Within HSE06 hybrid DFT, Ba2ScBiN6 in P4/mmm (+2.4% uniaxial strain along [110], other dimensions held) is found to have a calculated band-gap energy of 0.00 eV.
Within DFT (PBEsol), NaSbTe$_2$ in C2/c is found to have a calculated band-gap energy of 0.00 eV. In the lab, NaSbTe2 (alloy, Fm-3m) shows a band gap of 0.47 eV.